KSrI3 in P4/mbm / PET-OMAD-S (machine-learned potential) / elastic modulus C44 3.34 GPa / isotropic Poisson ratio (VRH) 0.394
Li4Au2AgAl in R-3m / MACE-MPA-0 (machine-learned potential) / elastic modulus C44 16.09 GPa / isotropic Poisson ratio (VRH) 0.364 / longitudinal wave velocity of the polycrystalline aggregate 3.117 km/s / polycrystalline transverse sound velocity 1.441 km/s / elastic-constant Debye temperature TD 195.3 K
Ag / PBE / elastic modulus C44 41.56 GPa [expt.: C44 46.1 GPa (fcc, 298 K)]
CsAlSiO4 in P63 / SevenNet-l3i5 (machine-learned potential) / elastic modulus C44 43.30 GPa / isotropic Poisson ratio (VRH) 0.232 / longitudinal wave velocity of the polycrystalline aggregate 5.913 km/s / polycrystalline transverse sound velocity 3.494 km/s / elastic-constant Debye temperature TD 451.8 K
cubic ZrN / PBE / elastic modulus C44 119.4 GPa / Drude plasma energy ħω_p averaged over directions 8.706 eV / direction-averaged resistivity scaling figure of merit (ρ0λ) 6.701 10⁻¹⁶ Ω m² / isotropic Poisson ratio (VRH) 0.249 / longitudinal wave velocity of the polycrystalline aggregate 7.918 km/s / polycrystalline transverse sound velocity 4.577 km/s [expt.: C44 138 GPa (295 K, neutron scattering), Poisson's ratio 0.25; ZrN (Fm-3m): plasma energy 8.07 eV (film, 295 K, Drude-Lorentz fit to published optical spectra)]
MnFeNi6 in P4/mmm / PET-OMat-S (machine-learned potential) / elastic modulus C44 133.4 GPa / isotropic Poisson ratio (VRH) 0.270 / longitudinal wave velocity of the polycrystalline aggregate 5.851 km/s / polycrystalline transverse sound velocity 3.283 km/s / elastic-constant Debye temperature TD 487.0 K
Al3N2As in P3m1 / SevenNet-0 (machine-learned potential) / elastic modulus C44 30.32 GPa / isotropic Poisson ratio (VRH) 0.345 / empirical-model Hv 6.318 GPa / longitudinal wave velocity of the polycrystalline aggregate 6.853 km/s / polycrystalline transverse sound velocity 3.334 km/s / elastic-constant Debye temperature TD 468.1 K
PbSnO2Se in P4/mmm / SevenNet-l3i5 (machine-learned potential) / elastic modulus C44 17.42 GPa
Al2TeSe in R3m / PET-OMAD-S+D3(BJ) (machine-learned potential) / elastic modulus C44 10.65 GPa / isotropic Poisson ratio (VRH) 0.270
In6GaAlN8 in P3m1 / MACE-MPA-0 (machine-learned potential) / elastic modulus C44 56.02 GPa / isotropic Poisson ratio (VRH) 0.296 / empirical-model Hv 9.185 GPa / longitudinal wave velocity of the polycrystalline aggregate 5.759 km/s / polycrystalline transverse sound velocity 3.100 km/s / elastic-constant Debye temperature TD 420.4 K
WMoSe2Te2 in P-6m2 / PET-OMat-S+D3(BJ) (machine-learned potential) / elastic modulus C44 19.91 GPa / isotropic Poisson ratio (VRH) 0.238
In in P6/mmm / PBEsol / elastic modulus C44 -9.88 GPa
Fe2MnNi2 in R-3m / MACE-MPA-0 (machine-learned potential) / elastic modulus C44 67.06 GPa
NiCoCu2In2 in P-6m2 / PET-OMat-S (machine-learned potential) / elastic modulus C44 9.98 GPa
TiAgIr2 in P4/mmm / PET-OMat-S (machine-learned potential) / elastic modulus C44 134.4 GPa / isotropic Poisson ratio (VRH) 0.293 / longitudinal wave velocity of the polycrystalline aggregate 4.903 km/s / polycrystalline transverse sound velocity 2.653 km/s / elastic-constant Debye temperature TD 355.9 K
HfZrN2 in P-6m2 / PET-OMAD-S (machine-learned potential) / elastic modulus C44 140.6 GPa / isotropic Poisson ratio (VRH) 0.237 / longitudinal wave velocity of the polycrystalline aggregate 6.377 km/s / polycrystalline transverse sound velocity 3.742 km/s / elastic-constant Debye temperature TD 546.6 K
YSc3InN5 in R3m / PET-OMat-S (machine-learned potential) / elastic modulus C44 97.84 GPa
Bi2InN3 in P-3m1 / r2SCAN (remark: doubtful) / elastic modulus C44 60.02 GPa / isotropic Poisson ratio (VRH) 0.320 / longitudinal wave velocity of the polycrystalline aggregate 4.707 km/s / polycrystalline transverse sound velocity 2.424 km/s / elastic-constant Debye temperature TD 324.8 K
Co2PGe in P-6m2 / PET-OMat-S (machine-learned potential) / elastic modulus C44 119.7 GPa / isotropic Poisson ratio (VRH) 0.335 / longitudinal wave velocity of the polycrystalline aggregate 5.904 km/s / polycrystalline transverse sound velocity 2.942 km/s / elastic-constant Debye temperature TD 419.9 K
PdNiSn2 in P-3m1 / SevenNet-0 (machine-learned potential) / elastic modulus C44 33.61 GPa / isotropic Poisson ratio (VRH) 0.423 / longitudinal wave velocity of the polycrystalline aggregate 3.877 km/s / polycrystalline transverse sound velocity 1.415 km/s / elastic-constant Debye temperature TD 178.5 K
Li4SrSe2Br2 in P4/mmm / SevenNet-0+D3(BJ) (machine-learned potential) / elastic modulus C44 8.36 GPa
rhombohedral Sb / PBE / elastic modulus C44 28.89 GPa / isotropic Poisson ratio (VRH) 0.218 / longitudinal wave velocity of the polycrystalline aggregate 3.225 km/s / polycrystalline transverse sound velocity 1.936 km/s / elastic-constant Debye temperature TD 201.2 K [expt.: C44 39.6 GPa (trigonal, single crystal, 298 K), Poisson's ratio 0.33 (rhombohedral, polycrystal, derived from measured elastic moduli), longitudinal speed of sound 3.14 km/s (298 K), transverse speed of sound 1800 m/s (α-As type), Debye temperature 220 K (calorimetric)]
Ru2PtAgAl in I4mm / SevenNet-l3i5 (machine-learned potential) / elastic modulus C44 65.86 GPa
Cu2InAlO5 in P63/mmc / MACE-MPA-0 (machine-learned potential) / elastic modulus C44 26.90 GPa / isotropic Poisson ratio (VRH) 0.409 / longitudinal wave velocity of the polycrystalline aggregate 5.788 km/s / polycrystalline transverse sound velocity 2.275 km/s / elastic-constant Debye temperature TD 338.9 K